Simulation summary

As measured, unstrained ZnTe (F-43m) has a band gap of 2.3 eV (bulk). Calculations on ZnTe (zinc telluride) (+2.4% uniaxial deformation along [110], cell otherwise fixed) with HSE06 yield a calculated band gap of 2.0 eV.
With HSEsol+SOC, we obtain for RuAl7 [P2/m] a calculated band gap of 0.0 eV.
Experiment gives Ba2Bi3 (phase not stated) a band gap of 0 eV (a metal, no gap). Calculations on Ba2Bi3 [C2/m] with HSE06 yield a calculated band gap of 0.0 eV.
Calculations on PtIrSi [F-43m] with MS-PBEl yield a calculated band gap of 0.0 eV.
With M06-SX, we obtain for YInCu2O4 [P-6m2] (superlattice period 2 + 2) a calculated band gap of 2.2 eV.
Calculations on stannite-type Cu2HgSnTe4 (under biaxial strain of +2.25% in the (001) plane, other dimensions fixed) with r²SCAN0 yield a calculated band gap of 1.1 eV.
Calculations on BiSbSiO5 [Cm] with HSE06 yield a calculated band gap of 3.7 eV.
With HSE06, we obtain for Pd2InGa [Fm-3m] a calculated band gap of 0.0 eV.
Calculations on CdZn5S4Se2 [P3m1] with r²SCAN yield a calculated band gap of 1.9 eV.
Calculations on ordered ZnS0.75Se0.25 [P3m1] with HSE06 yield a calculated band gap of 2.8 eV.
Calculations on NaAlPb2O6 [R3] with rev-vdW-DF2+U yield a calculated band gap of 0.7 eV.
With r²SCAN, we obtain for NbMo2CrO6 [R3] (using the VMo2CrO6 cell parameters) (remark: doubtful) a calculated band gap of 0.0 eV.
With HSE06, we obtain for Hg3Cu [I4/mmm] a calculated band gap of 0.0 eV.
With r²SCAN, we obtain for HfRhPdZn [I-4m2] a calculated band gap of 0.0 eV.
Calculations on ZnWN2 [P6_3/mmc] (-1.5% (10-10) biaxial strain) with HSE06 yield a calculated band gap of 1.0 eV.
Calculations on In2Al3As2Sb3 [R3m] (-3% (0001) biaxial strain) with r²SCAN yield a calculated band gap of 0.7 eV.
With LDA, we obtain for SrCuTeF [P4/nmm] (+1.2% uniaxial strain along [100]) a calculated band gap of 1.3 eV.
With r²SCAN+D3(BJ), we obtain for Ga2Se2S [Cm] a calculated band gap of 1.4 eV.
Calculations on Cs2Pd2PtSe4 [Fmmm] (+1.5% biaxial strain in the (010) plane) with r²SCAN yield a calculated band gap of 1.2 eV.
Calculations on Cs2SnBrCl3I2 [Fmm2] (+1% (100) biaxial strain) with DD-RSH-CAM yield a calculated band gap of 3.5 eV.
Calculations on ZrFe2Si2 [I4/mmm] (using the GdFe2Si2 cell parameters) with PBEsol+SOC yield a calculated band gap of 0.0 eV.
In the lab, unstrained InS (Pnnm) shows a band gap of 1.9 eV (single crystal, 300 K, optical measurements). Calculations on InS (indium monosulfide) [Pnnm] (+1% (001) biaxial strain) with r²SCAN+D3(BJ) yield a calculated band gap of 1.5 eV.
With PBEsol, we obtain for KNa2As [Immm] a calculated band gap of 0.5 eV.
With DD-PBE0, we obtain for PtS2Cl2 [C2/m] (+2.4% [010] uniaxial strain) a calculated band gap of 1.0 eV.
Calculations on Na2ZnSnSe3S [Cm] with r²SCAN+D3(BJ) yield a calculated band gap of 1.1 eV.
When unstrained AlP (F-43m) is measured, the band gap is 2.45 eV (300 K, indirect absorption edge). With AK13, we obtain for wurtzite aluminum phosphide [P6_3mc] (+1.6% (0001) biaxial strain) a calculated band gap of 3.1 eV.
As measured, SiO2 (phase not stated) has a band gap of 9.0 eV (indirect). With WC, we obtain for β-cristobalite SiO2 [I-42d] a calculated band gap of 5.9 eV.
Calculations on Zr3S4Te2 [P3m1] (-2% biaxial strain in the (0001) plane) with HSE06+D3(BJ) yield a calculated band gap of 0.0 eV.
Calculations on BaOBr [C2/m] with ωB97X yield a calculated band gap of 9.3 eV.
Calculations on RbKZnSn [P21/m] (+3.6% biaxial strain in the (001) plane) with HSE06 (remark: doubtful: the k-points may have missed a band edge, or a crossing of bands) yield a calculated band gap of 0.7 eV.
With M05-2X, we obtain for NaAuBaTeSe [P2] (-1.6% [010] uniaxial strain) a calculated band gap of 5.0 eV.
With r²SCAN, we obtain for Fe2AgAl3 [P4/mmm] a calculated band gap of 0.0 eV.